Simulation summary

DFT (r2SCAN) gives Li3NiUO5 in Cm a maximum atomic magnetic moment μ_max of 1.58 μ_B, a J_s of 0.00 T and a ferromagnetic stabilization energy relative to the lowest competing magnetic order of -32 meV per magnetic atom.
DFT (r2SCAN) predicts that Ni3S8 in R-3 has a maximum atomic magnetic moment μ_max of 1.10 μ_B, a J_s of 0.07 T, a spin polarization ratio at the Fermi energy (absolute value) of 27 % and a ferromagnetic stabilization energy relative to the lowest competing magnetic order of -25 meV per magnetic atom.
DFT (r2SCAN) predicts that ScFeIr6 in P4/mmm has a maximum atomic magnetic moment μ_max of 3.24 μ_B, a J_s of 0.00 T, a spin polarization ratio at the Fermi energy (absolute value) of 0.0 % and a ferromagnetic stabilization energy relative to the lowest competing magnetic order of -45.1 meV per magnetic atom.
DFT (r2SCAN) predicts that LaBe2Al in R3m has a maximum atomic magnetic moment μ_max of 0.06 μ_B, a J_s of 0.03 T and a spin polarization ratio at the Fermi energy (absolute value) of 35 %.
DFT (r2SCAN) gives FeNiBeSi2 in P3m1 a maximum atomic magnetic moment μ_max of 1.24 μ_B, a J_s of 0.24 T, a spin polarization ratio at the Fermi energy (absolute value) of 32 % and a ferromagnetic stabilization energy relative to the lowest competing magnetic order of 7 meV per magnetic atom.
DFT (r2SCAN) predicts that CrS in Fm-3m has a maximum atomic magnetic moment μ_max of 3.46 μ_B, a J_s of 0.00 T, a spin polarization ratio at the Fermi energy (absolute value) of 0.0 % and a ferromagnetic stabilization energy relative to the lowest competing magnetic order of -72 meV per magnetic atom. In experiments on CrS (monoclinic, C2/c), the ordered moment is 3.4 μB (for Cr, neutron diffraction).
DFT (r2SCAN) predicts that MoTcAlSi2 in I4mm (remark: the magnetic order is undecided) has a maximum atomic magnetic moment μ_max of 0.26 μ_B, a J_s of 0.10 T, a spin polarization ratio at the Fermi energy (absolute value) of 10 % and a ferromagnetic stabilization energy relative to the lowest competing magnetic order of 3 meV per magnetic atom.
DFT (r2SCAN) predicts that Sr2CaAl3 in R-3m has a maximum atomic magnetic moment μ_max of 0.12 μ_B, a J_s of 0.07 T, a spin polarization ratio at the Fermi energy (absolute value) of 9 % and a ferromagnetic stabilization energy relative to the lowest competing magnetic order of 5 meV per magnetic atom.
r²SCAN+rVV10 predicts that EuSnCl4 in P4/mmm (remark: the magnetic order is undecided) has a maximum atomic magnetic moment μ_max of 6.87 μ_B, a J_s of 0.50 T, a spin polarization ratio at the Fermi energy (absolute value) of 84 % and a ferromagnetic stabilization energy relative to the lowest competing magnetic order of 0.0 meV per magnetic atom.
DFT (r2SCAN) predicts that BaNiH3 in Pm-3m (remark: the magnetic order is undecided) has a maximum atomic magnetic moment μ_max of 0.14 μ_B, a J_s of 0.04 T, a spin polarization ratio at the Fermi energy (absolute value) of 8 % and a ferromagnetic stabilization energy relative to the lowest competing magnetic order of 3 meV per magnetic atom.
hybrid DFT (HSE06) predicts that monoclinic CaFeO3 has a maximum atomic magnetic moment μ_max of 3.84 μ_B and a J_s of 0.00 T. In the lab, it shows an ordered moment of 3.5 μB (for Fe, the larger of two sites' moments, by neutron diffraction).
DFT (r2SCAN) gives UTiB4 in P6/mmm (remark: the magnetic order is undecided) a maximum atomic magnetic moment μ_max of 0.94 μ_B, a J_s of 0.22 T, a spin polarization ratio at the Fermi energy (absolute value) of 27 % and a ferromagnetic stabilization energy relative to the lowest competing magnetic order of 3 meV per magnetic atom.
r²SCAN+U predicts that Li3Co5O10 in C2/m has a maximum atomic magnetic moment μ_max of 1.02 μ_B, a J_s of 0.00 T and a ferromagnetic stabilization energy relative to the lowest competing magnetic order of -14 meV per magnetic atom.
DFT (PBE) gives Fe3PtAl2 in P-3m1 a maximum atomic magnetic moment μ_max of 2.55 μ_B, a J_s of 0.95 T, a spin polarization ratio at the Fermi energy (absolute value) of 55 % and a ferromagnetic stabilization energy relative to the lowest competing magnetic order of 20 meV per magnetic atom.
DFT (r2SCAN) gives LiVSe2 in P6_3/mmc a maximum atomic magnetic moment μ_max of 1.61 μ_B, a J_s of 0.00 T and a ferromagnetic stabilization energy relative to the lowest competing magnetic order of -184.2 meV per magnetic atom.
DFT (r2SCAN) predicts that CsMnTe2 in I-4m2 has a maximum atomic magnetic moment μ_max of 4.18 μ_B, a J_s of 0.31 T, a spin polarization ratio at the Fermi energy (absolute value) of 100 % and a ferromagnetic stabilization energy relative to the lowest competing magnetic order of 26 meV per magnetic atom.
DFT (r2SCAN) predicts that CeIrSi2 in Cmcm has a maximum atomic magnetic moment μ_max of 0.66 μ_B, a J_s of 0.00 T, a spin polarization ratio at the Fermi energy (absolute value) of 0.0 % and a ferromagnetic stabilization energy relative to the lowest competing magnetic order of -4.9 meV per magnetic atom.
r²SCAN+U predicts that O3-type KCrO2 has a maximum atomic magnetic moment μ_max of 2.47 μ_B, a J_s of 0.00 T and a ferromagnetic stabilization energy relative to the lowest competing magnetic order of -3 meV per magnetic atom.
DFT (r2SCAN) predicts that Heusler Ru2MnSb has a maximum atomic magnetic moment μ_max of 3.85 μ_B, a J_s of 0.00 T, a spin polarization ratio at the Fermi energy (absolute value) of 0.0 % and a ferromagnetic stabilization energy relative to the lowest competing magnetic order of -13 meV per magnetic atom. In experiments on it, the ordered moment is 4.4 μB (for Mn, neutron diffraction).
r²SCAN+rVV10 predicts that YHCl in P4/nmm (remark: the magnetic order is undecided) has a maximum atomic magnetic moment μ_max of 0.19 μ_B, a J_s of 0.00 T, a spin polarization ratio at the Fermi energy (absolute value) of 0.0 % and a ferromagnetic stabilization energy relative to the lowest competing magnetic order of -2 meV per magnetic atom.
DFT (r2SCAN) predicts that MoSiO4 in P-1 has a maximum atomic magnetic moment μ_max of 1.11 μ_B and a J_s of 0.00 T.
DFT (r2SCAN) predicts that MgMn3N in Pm-3m (remark: the magnetic order is undecided) has a maximum atomic magnetic moment μ_max of 3.13 μ_B, a J_s of 0.00 T, a spin polarization ratio at the Fermi energy (absolute value) of 0.0 % and a ferromagnetic stabilization energy relative to the lowest competing magnetic order of -1.8 meV per magnetic atom.
r²SCAN+U+rVV10 gives InCr3O6 in R3 a maximum atomic magnetic moment μ_max of 2.43 μ_B, a J_s of 0.34 T and a ferromagnetic stabilization energy relative to the lowest competing magnetic order of -7 meV per magnetic atom.
DFT (r2SCAN) gives HfMnB4 in P6/mmm a maximum atomic magnetic moment μ_max of 2.91 μ_B, a J_s of 0.00 T, a spin polarization ratio at the Fermi energy (absolute value) of 0.0 % and a ferromagnetic stabilization energy relative to the lowest competing magnetic order of -163 meV per magnetic atom.